{"formula": "two-layer pseudowollastonite (CaSiO3)", "sg": "C2/c", "xc": "N12", "theoretical largest energy gap near the Fermi level [eV]": 5.162, "theoretical E_gap (HOMO-LUMO) [eV]": 5.162}
{"formula": "MgVSiO5", "sg": "Cc", "case": "neutral Si-on-V antisite, 32-atom cell", "xc": "r2SCANh", "remark": "doubtful", "theoretical largest energy gap near the Fermi level [eV]": 2.238}
{"formula": "BeZn3Te4", "sg": "P3m1", "xc": "HSE06", "theoretical largest energy gap near the Fermi level [eV]": 2.537, "theoretical E_gap (HOMO-LUMO) [eV]": 2.537}
{"formula": "ordered In0.5Ga0.375Al0.125N", "sg": "No. 35", "case": "Pb-for-In substitution (site 3 of 3), 1-in-8 replacement", "xc": "vdW-DF3-opt1", "theoretical largest energy gap near the Fermi level [eV]": 0.351, "theoretical E_gap (HOMO-LUMO) [eV]": 0.000}
{"formula": "ordered Sn0.5Ge1.5SiN4", "sg": "No. 166", "xc": "DD-RSH-CAM", "theoretical largest energy gap near the Fermi level [eV]": 3.183, "theoretical E_gap (HOMO-LUMO) [eV]": 3.183}
{"formula": "CsLiMgS2", "sg": "C2/m", "case": "Te substituting for S (5-fold site), 1 in 12", "xc": "HSE06+SOC", "theoretical largest energy gap near the Fermi level [eV]": 3.491, "theoretical E_gap (HOMO-LUMO) [eV]": 3.491}
{"formula": "β-BiNbO4", "case": "Be-for-Bi substitution (6-fold site), 1-in-4 replacement", "xc": "PBEsol", "remark": "doubtful", "theoretical largest energy gap near the Fermi level [eV]": 2.163, "experimental value": "undoped BiNbO4 (P-1): band gap 3.36 eV (powder, diffuse reflectance)"}
{"formula": "ordered In0.5Ga0.5N", "sg": "No. 6", "xc": "r2SCANh", "theoretical largest energy gap near the Fermi level [eV]": 1.181, "theoretical E_gap (HOMO-LUMO) [eV]": 1.181, "experimental value": "In0.5Ga0.5N (alloy, wurtzite, P63mc): band gap 1.75 eV (film, 295 K, optical absorption)"}
{"formula": "Cd4Hg2SSe5", "sg": "R3", "case": "neutral Hg vacancy (site 2 of 2), 24-atom cell", "xc": "r²SCAN", "remark": "doubtful: the moment doesn't fit the electron count, so bands are partly filled on this k-mesh", "theoretical largest energy gap near the Fermi level [eV]": 0.642, "theoretical E_gap (HOMO-LUMO) [eV]": 0.000}
{"formula": "ordered Hg0.5Zn0.5S", "sg": "No. 6", "case": "neutral S vacancy (site 4 of 6), simulation box of 24 atoms", "xc": "HSE06", "theoretical largest energy gap near the Fermi level [eV]": 1.962, "theoretical E_gap (HOMO-LUMO) [eV]": 1.962}
{"formula": "RbIn5S8", "sg": "No. 12", "case": "As-for-S substitution (site 4 of 4), 1-in-16 replacement", "xc": "HSE06", "remark": "doubtful", "theoretical largest energy gap near the Fermi level [eV]": 1.024}
{"formula": "ordered ScSBr0.5I0.5", "case": "neutral I vacancy in a sheet, simulation box of 36 atoms", "xc": "HSE06", "theoretical largest energy gap near the Fermi level [eV]": 2.817, "theoretical E_gap (HOMO-LUMO) [eV]": 0.000}